AuSi3Sr2 [Fmmm]; r²SCAN; shear modulus: 53 GPa; Young's modulus: 126 GPa
BaTiO3 [Amm2]; r2SCANh; volume: 12.9 Å³/atom; vs expt.: volume 12.87 Å³/atom (diffraction)